{"compound": "MgB2SnO6", "space_group": "R-3", "method": "PET-OMAD-S (machine-learned potential)", "volume [Å³/atom]": 10, "expt.": "volume 9.55 Å³/atom (diffraction)"}